Simulation summary

* Sc6Sn2O (No. 225): HSE06 density of states within about 0.2 eV of the Fermi level 0.955 states/eV per atom
* Sr2OPo (No. 129), applied [001]–[110] shear of +4.5%: HSE06 theoretical band gap 2.59 eV
* CsBiS2 (R3m): r2SCAN mean electron effective mass 0.26 m_e
* Ra2ScBiO6 (Fm-3m): r2SCANh+SOC theoretical smallest direct gap 3.060 eV
* plattnerite (plumbic oxide), -2.4% equibiaxial strain in (100): HSE12s volume 13.4 Å³/atom; vs experiment: unstrained PbO2 (P42/mnm): volume 13.88 Å³/atom (diffraction)
* SrPdO3 (No. 12), -1% equibiaxial strain in (010): r2SCAN volume 13.4 Å³/atom
* Mg2ScCu3 (No. 123): HSE06 theoretical band gap 0.00 eV
* Ge5SSe2Te2 (I4mm): CAM-B3LYP+SOC theoretical band gap 2.74 eV